{"formula": "2H-aluminum nitride", "case": "-1.5% uniaxial strain parallel to [11-20]", "xc": "MEAM (force field)", "cell volume per atom [A^3/atom]": 10, "expt.": "unstrained AlN (P63mc): volume 10.43 Å³/atom (diffraction)"}
{"formula": "cubic Laves phase lanthanum dialuminide", "sg": "Fd-3m", "xc": "LAK", "density of states within about 0.2 eV of the Fermi energy [states/eV per atom]": 0.567}
{"formula": "rock-salt cadmium oxide", "case": "external pressure of 8 GPa", "xc": "PET-OMAD-S (machine-learned potential)", "bulk elastic modulus [GPa]": 180, "expt.": "CdO (Fm-3m): bulk modulus 150 GPa (powder, high-pressure X-ray diffraction)"}
{"formula": "zinc-blende aluminum phosphide", "case": "+2% uniaxial strain parallel to [111]", "xc": "HSE06@PBE", "calculated energy band gap [eV]": 2.2, "expt.": "unstrained AlP (F-43m): band gap 2.45 eV (300 K, indirect absorption edge)"}